DFT results

GeSc (space group Cmcm, #63); GGA-PBE; density of states within about 0.2 eV of the Fermi level: 0.504 states/eV per atom; mean Fermi velocity: 4.403 10⁵ m/s
H₂Sr, (111)-oriented film, thickness of about 10 Å, with substitution of the outermost H by Br; RPBE; electron affinity: 4.31 eV
GaP (space group R3m, #160), Zn_Ga center, +1.6% (111) epitaxial strain, dopant fraction 1/16; GGA-PBE; substitution energy: 0.85 eV
Al₄As₃P (space group P4̄3m, #215), Sn_Al center, substituted fraction x = 1/16; PBE+U (remark: doubtful: the moment doesn't fit the electron count, so bands are partly filled on this k-mesh); computed widest gap near the Fermi level: 1.260 eV; computed gap between filled and empty levels: 0.000 eV
GeLaPt (space group I4₁md, #109); GGA-PBE; density of states within about 0.2 eV of the Fermi level: 0.628 states/eV per atom
GePt₄Si₃ (space group Pm, #6), biaxially strained by -3% in the ordered crystal's own (001) plane; GGA-PBE; density of states within about 0.4 eV of the Fermi level: 0.282 states/eV per atom
MoO₁₀P₂W (space group P4mm, #99); r²SCAN; volume: 11.5 Å³/atom
MnTe₂ (space group Fd3̄m, #227); GGA-PBE; volume: 27.1 Å³/atom [experiment: MnTe2 (Pa-3): volume 27.89 Å³/atom (diffraction)]
GeSb₂Te₄ (space group R3m, #160), two-dimensional (2D) nanosheet, layer number N = 1; rev-vdW-DF2 (remark: doubtful); electron affinity: 4.94 eV
AsIn₂Sb (space group R3m, #160), Se_As center (site 1 of 2), x_Se = 25%; GGA-PBE; computed gap between filled and empty levels: 0.000 eV
fluorite-type Al₂Pt; PET-OMAD-S (machine-learned potential); formation energy: -0.86 eV/atom [experiment: formation enthalpy -252 kJ/mol (quoted from the de Boer and Pretorius compilations)]
B1 SbY, (110) face, 13.0 Å thick film; r²SCAN; work function: 4.00 eV
CoRu₂Sn (space group Fm3̄m, #225), (110) face, 6.5 Å thick film; GGA-PBEsol; density of states within about 0.2 eV of the Fermi level: 1.654 states/eV per atom; spin polarisation near the Fermi level: -35.65 %; largest spin moment on one atom: 1.782 μB
AuPdSn₈ (space group C222, #21); r²SCAN; formation energy: -0.06 eV/atom
BaMoS₃ (space group P6₃/mmc, #194), (101̄0) face, 5.8 Å thick film; GGA-PBEsol; density of states within about 0.2 eV of the Fermi level: 0.496 states/eV per atom; spin polarisation near the Fermi level: 71.23 %; largest spin moment on one atom: 0.868 μB
Pt2Ga3 (space group P-3m1), (0001) surface, 5.2 Å film; GGA-PBE; work function: 4.46 eV
hcp Mg, Ag_Mg center, x_Ag = 4.17%; GGA-PBE; density of states within about 0.4 eV of the Fermi level: 0.376 states/eV per atom
Si2GeC (space group P-4m2); optB88-vdW (remark: doubtful: the cell and its end members may not have kept one structure); energy of mixing from SiGe and SiC in the F-43m structure: 450.2 meV/atom
MgCdZnTe3 (space group P3m1), (11-20) surface, 4.5 Å film; GGA-PBE; computed band gap: 2.32 eV
ZrRe2 (space group P63/mmc), (10-10) surface, 13.7 Å film; r²SCAN (remark: doubtful: it includes the strain energy of another functional's geometry); surface energy: 2.84 J/m2
AgGaO₂ (space group P3m1, #156), (112̄0) face, 7.8 Å thick film; GGA-PBEsol; mean distance to the nearest neighbour: 1.925 Å; distance between the film's outermost nuclei: 7.221 Å; shortest distance between two atoms: 1.788 Å
GaP₃Sr₃ (space group Cmce, #64), V_Sr× center (8-fold site), 28-atom simulation cell; GGA-PBEsol; mean outward shift of the defect site's first shell of neighbours: -0.002 Å; largest shift of a host atom: 0.289 Å
K₃P (space group P6₃/mmc, #194), (0001) face, 15.2 Å thick film; PBE+D3; electron affinity: 1.86 eV
GaNbO₄ (space group C2/m, #12), (110) face, 3.6 Å thick film; GGA-PBEsol; electron affinity: 4.11 eV
Mo (space group Im-3m), (110) surface, 6.7 Å film; GGA-PBEsol; density of states within about 0.2 eV of the Fermi level: 1.030 states/eV per atom
C₃Si₂Sn (space group Imm2, #44); PET-MAD-S 1.6 (machine-learned potential); elastic Debye temperature: 785.9 K
double perovskite Cs₂F₆NaY, S_F center, x_S = 8.33%; LDA; net spin moment of the cell: 1 μB; largest spin moment on one atom: 0.516 μB
Co₄Fe₂Ni, (100)-oriented film, ≈10-Å-thick layer with the outermost Co substituted by Pt, indices in the ordered crystal's lattice basis; GGA-PBEsol; density of states within about 0.2 eV of the Fermi level: 1.011 states/eV per atom; spin polarisation near the Fermi level: -53.54 %; largest spin moment on one atom: 2.761 μB
AlNb₆Sn (space group Pm3̄, #200); r²SCAN; volume: 18.0 Å³/atom
MgCu2-type Al₂Sr (space group Fd3̄m, #227), Ba_Sr center, x_Ba = 12.5%; GGA-PBEsol; lattice constant a: 8.228 Å; mean distance from the doped site to its 16 nearest neighbours: 3.470 Å; change in volume per atom: 0.905 %
F₄Pd (space group I4₁md, #109); HSE06@PBE; computed widest gap near the Fermi level: 2.818 eV; computed gap between filled and empty levels: 2.818 eV
AlInPSb (space group P3m1, #156), (112̄0) face, 4.3 Å thick film; PBE+D3 (remark: doubtful: it includes the strain energy of another functional's geometry); surface energy: 0.45 J/m2